| crystal | space group | measured | functional | remark | result |
|---|---|---|---|---|---|
| barium silicide (BaSi2) | #212 | BaSi2 (Pnma): formation enthalpy = -0.484 eV/atom (powder, Knudsen effusion vapour pressures) | r2SCAN | - | energy of formation -0.4 eV/atom |
| Sr2As2O2Te3 | #12 | - | PBEsol | doubtful | mean electronic relative permittivity 19.25; long-wavelength refractive index (mean over directions) 4.387 |